## orthorhombic Ag8GeS6 (space group Pna21, orthorhombic), at the r²SCAN equilibrium geometry
G0W0@HSE06 results
computed band gap: 1.77 eV
observed: band gap 1.4 eV (single crystal)

## tetragonal zircon BiO4V
revPBE results
computed band gap: 2.79 eV

## monoclinic CuP2 (space group P21/c, monoclinic), at the r²SCAN equilibrium geometry
CAM-B3LYP results
computed band gap: 4.26 eV
observed: band gap 1.55 eV (optical absorption edge at room temperature)

## orthorhombic BiClO2Pb (space group Cmcm, orthorhombic), at the r²SCAN equilibrium geometry
LC-ωPBE results
computed band gap: 7.71 eV
observed: optical gap 2.45 eV (at an unstated temperature, by diffuse reflectance, on a powder)

## gillespite (BaFeO10Si4)
HSE06+D3 results
remark: D3 may have made this false
computed band gap: 4.40 eV

## PdSe (space group P42/mbc)
SCAN results
computed band gap: 0.38 eV
observed: PdSe (B34, P42/m): band gap 0.2 eV (polycrystal, thermal gap, n-type)

## H3PO4 (space group P21/c)
B3LYP results
computed band gap: 7.96 eV

## olivine-type GeMg2Se4, at the r²SCAN equilibrium geometry
G0W0@r2SCAN results
computed band gap: 3.06 eV
observed: band gap 2.02 eV (orthorhombic, single crystal)

## rhombohedral B9BaLiO15 (space group R-3c, rhombohedral)
HSEsol results
computed band gap: 7.42 eV

## orthorhombic BaF4Mn (space group Cmc21, orthorhombic)
HSE06+D3 results
computed band gap: 5.24 eV

## corundum-type O3V2
PBE0 results
computed band gap: 2.83 eV
observed: O3V2 (phase not stated): band gap 0.66 eV (70 K)

## stannite Cu2Se4SnZn
r2SCAN, corrected for spin-orbit coupling results
computed band gap: 0.00 eV
observed: Cu2Se4SnZn (kesterite, I-4): band gap 1.0 eV (approximate value)

## tetragonal OSeTh (space group P4/nmm, tetragonal), at the r²SCAN equilibrium geometry
CAM-B3LYP results
computed band gap: 4.41 eV
observed: band gap 1.65 eV (single crystal, single-crystal optical absorption)

## BiCdO2Cl (space group P21/m), on the r2SCAN+rVV10 structure
TASK results
computed band gap: 4.55 eV

## rock-salt HNa
PBE0 results
computed band gap: 5.56 eV

## orthorhombic CuK2NbS4 (space group Fddd, orthorhombic)
r²SCAN results
computed band gap: 2.22 eV